First-principles data

NaCdP (P63/mmc, #194) by r2SCAN+rVV10+SOC -> calculated smallest direct gap 0.806 eV
MgMoN2 (P63/mmc), -0.8% uniaxial strain along [11-20] by r²SCAN -> calculated smallest direct gap 1.741 eV
Ca2MgO3 (Immm, #71), under 3 GPa by r²SCAN -> calculated smallest direct gap 5.141 eV
GaAl6As5Sb2 (R3m) by GGA-PBEsol -> calculated smallest direct gap 0.150 eV
CuAgAl2S2Se2 (P1, #1) by GW (G0W0@r2SCAN) -> calculated smallest direct gap 2.313 eV
Cu2HfS3 (C2/m, #12) by HSE -> calculated smallest direct gap 1.746 eV
gallium(III) oxide (R3m, #160), (0001)-plane biaxial strain: -1.5%, cell clamped out of plane by AM05 -> calculated smallest direct gap 2.319 eV [expt.: unstrained Ga2O3 (β, C2/m): smallest direct gap 4.9 eV (ARPES)]
CsKWO2F4 (Cm, #8), ε_biax = -1.5% in the (001) plane by RS-DDH -> calculated smallest direct gap 6.669 eV
LiLa2CuO2S2 (P-4m2, #115), (100)-plane biaxial strain: +1.6%, cell clamped out of plane by HSE -> calculated smallest direct gap 3.268 eV
Al6P5As (C222, #21), +2.4% strain applied along the [010] axis by DD-r2SCANH -> calculated smallest direct gap 2.324 eV
rhombohedral Sb2Te3 (R-3m), +1.6% uniaxial strain along [1-100] by HSE06+D3(BJ) (remark: doubtful: the gap is so narrow that the bands may be crossed or inverted) -> calculated smallest direct gap 0.050 eV
lanthanum niobate (Cmc21, #36) by r²SCAN -> calculated smallest direct gap 3.603 eV [expt.: LaNbO4 (monoclinic fergusonite, C2/c): band gap 4.35 eV (powder, UV-vis diffuse reflectance)]